DFT results

Task: estimate the r2SCAN+rVV10 result for S₂Sn₂Ta in P6₃/mmc.
Answer: permittivity at 633 nm (ε1) -4.4 and permittivity at 633 nm (ε2) 11

Q: What does r2SCAN+rVV10 shifted to the HSE06 gap give for C₁₂H₁₄N₂O₃ in P1̄?
A: The refractive index at long wavelengths is 1.90, the electronic permittivity is 3.60, the refractive index at 589 nm is 2.10, the birefringence at long wavelengths is 0.629, the birefringence at 589 nm is 1.029 and the onset of direct absorption at 1 per μm is 2.77 eV.

Q: What does r2SCAN meta-GGA give for CaCu in P2₁/m?
A: The states at the Fermi level per eV per atom of its element (Ca 3d) is 0.44 and the states at the Fermi level per eV per atom of its element (Cu 3d) is 0.054.

Task: estimate the r2SCAN+rVV10 result for Bi₂PtSe₂Sn₂ in C2/m.
Answer: states at the Fermi level 0.42 per eV per atom

Task: estimate the r2SCAN meta-GGA result for AgCeMg in P6̄2m.
Answer: field gradient Vzz (Mg) -0.22 ×10²¹ V/m², field gradient's asymmetry (Mg) 0.55, quadrupole coupling size (Mg) 1.06 MHz and highest NQR line (Mg) 0.302 MHz

Task: estimate the r2SCAN meta-GGA result for AsF₄OTl in P2₁/c.
Answer: field gradient Vzz (O) -13.2 ×10²¹ V/m², field gradient's asymmetry (O) 0.87, quadrupole coupling size (O) 8.18 MHz and highest NQR line (O) 2.21 MHz

Task: estimate the r2SCAN+rVV10 result for CuAu-type BiNa (remark: metallic, and in good metals electrons carry most of the heat).
Answer: electronic thermal conductivity by Wiedemann Franz at 300 K (PBEsol + spin-orbit coupling) 33 W/(m K), bulk over shear modulus 2.17, longitudinal sound speed 2.82 km/s, transverse sound speed 1.50 km/s, mean sound speed 1.68 km/s, Debye temperature 165 K and minimum lattice thermal conductivity 0.35 W/(m K)
In the lab, BiNa (P4/mmm) shows a Debye temperature of 140 K (tetragonal, calorimetric, low-temperature heat capacity).

Task: estimate the r2SCAN meta-GGA result for Ni15IrGe4 in P4/mmm.
Answer: plasma frequency 2.47 eV, rms Fermi velocity 1.92 ×10⁵ m/s, resistivity times mean free path 18.5 ×10⁻¹⁶ Ω m², lowest plasma frequency 1.67 eV, highest plasma frequency 2.79 eV and resistivity times mean free path along best axis 14.9 ×10⁻¹⁶ Ω m²

Q: What does r2SCAN meta-GGA give for Co2VSe4 in Cm?
A: The log moment slope with log volume is 0.92 and the hydrostatic bulk modulus is 81.5 GPa.

Task: estimate the r2SCAN+rVV10 result for F₂ORb₄ in Pbam.
Answer: electron mass (along a) 0.45 m_e, electron mass (along c) 0.45 m_e and electron mass (along b) 0.48 m_e

Task: estimate the r2SCAN meta-GGA result for Ge₃La₂Mn in Pmm2.
Answer: field gradient Vzz (Mn) 5.86 ×10²¹ V/m², field gradient's asymmetry (Mn) 0.19, quadrupole coupling size (Mn) 46.8 MHz and highest NQR line (Mn) 13.9 MHz

Q: What does r2SCAN meta-GGA give for MnNiZr in Amm2?
A: The nearest neighbours (Ni–Ni) is 2.43 Å, the nearest neighbours (Mn–Ni) is 2.46 Å, the nearest neighbours (Zr–Ni) is 2.90 Å and the nearest neighbours (Zr–Mn) is 2.92 Å.

Q: What does r2SCAN meta-GGA give for EuO₁₂Sr₃Zr₄ in Pm?
A: The net moment is 0.3 μB/atom.

Q: What does r2SCAN+rVV10 give for CaHI in P4/nmm?
A: The electron density of states mass is 0.84 m_e, the effective density of conduction states at 300 K is 1.9e+19 per cm³, the distance to the next conduction band is 0.00 eV, the hole mass is 0.74 m_e, the hole density of states mass is 1.1 m_e and the effective density of valence states at 300 K is 2.9e+19 per cm³.

Task: estimate the r2SCAN meta-GGA result for Hf₃NbPd₂ in P4/mmm.
Answer: states at Fermi level with spin-orbit coupling 0.99 per eV per atom

Q: What does r2SCAN meta-GGA give for Sc3ZrPt2 in Pmc21?
A: The bulk modulus is 106 GPa.